DFT results

crystal  symmetry  theory  static permittivity  lab value
NaAg2Cl3  I4/mmm  DFT (r2SCAN)  9.1  -
Ba3 Ga3 Ge2 O14 Ta1  P321  DFT (r2SCAN)  12.0  -
Be2 Cu1 Ga1 S4  I4̄2m  DFT (r2SCAN)  8.4  -
K2 Pd1 S1 Se1  C2/m  r2SCAN+rVV10  8.8  -
B2 Na4 O5  C2/c  DFT (r2SCAN)  6.1  -
B2 O5 Si1  R32  r2SCAN+rVV10  3.2  -
BiPoI  P3m1  r2SCAN+rVV10  29.3  -
calcite calcium carbonate  R3̄c  hybrid DFT (HSE06)  7.8  static permittivity = 8.2 (calcite)
Ca(SCN)2  P42/nmc  r2SCAN+rVV10  8.0  -
Ac2MgHfO6  P21/c  hybrid DFT (HSE06)  33.8  -
HgPO2F2  P-1  r2SCAN+rVV10  5.5  -
Hg3(SCN)Cl2  I4/mmm  DFT (r2SCAN)  15.1  -
potassium tetratungstate  P6  DFT (r2SCAN)  29.4  -
Ag1 Bi1 I4 O12  Cc  r2SCAN+rVV10  19.2  -
CsWF7  R3  DFT (r2SCAN)  5.5  -
As1 Ga1 Ge1 Si1  R3m  DFT (r2SCAN)  13.5  -
BaSnF4  P4/nmm  r2SCAN+rVV10  24.6  -
wolframite-type zinc tungstate  -  hybrid DFT (HSE06)  18.4  static permittivity = 15 (microwave permittivity)
VO(PO4)  Pnma  DFT (r2SCAN)  9.3  -
Be2 F8 Li1 Na3  P2₁/c  DFT (r2SCAN)  8.3  -
Ba1 H1 I1 S1  R3m  r2SCAN+rVV10  6.4  -
Li2 S4 Sn1 Sr1  I4̄2m  DFT (r2SCAN)  9.9  -
Ba1 Cu2 O4  I4₁/a  DFT (r2SCAN)  12.7  -
CsIO3  R3m  DFT (r2SCAN)  6.4  -